Calculated properties

revTPSS run on B2 NiZn finished: density of states within about 0.2 eV of the Fermi energy = 0.563 states/eV per atom, ⟨vF⟩ = 4.540 10⁵ m/s
LDA run on Sn3CdO4 [P4mm], constrained to the Sn3ZnO4 lattice finished: density of states within about 0.2 eV of the Fermi energy = 0.068 states/eV per atom
MACE-MPA-0 (machine-learned potential) run on BSb (boron antimonide) [P63/mmc] (remark: doubtful: it includes the strain energy of another functional's geometry) finished: formation energy from the elements = 0.72 eV/atom
GGA-PBE run on CuAu-type NiPt finished: density of states within about 0.2 eV of the Fermi energy = 1.486 states/eV per atom, ⟨vF⟩ = 3.231 10⁵ m/s, spin polarization near the Fermi level = -60.01 %, maximum site-projected spin moment = 0.800 μB [lab value: Ni0.5Pt0.5 (alloy, Fm-3m): ordered moment = 0.28 μB (for Ni, magnetic diffuse neutron scattering)]